Crystal  Space group  Method  Remark  Average volume per atom [Å³ per atom]  lab value
Mg2Cd2SeTe3  Pmmm  DFT-LDA  -  25.1  -
Ni3Mn  P4/mmm, tetragonal  DFT (PBE)  not the ground state  11.0  Ni3Mn (Pm-3m): volume = 11.60 Å³/atom (diffraction)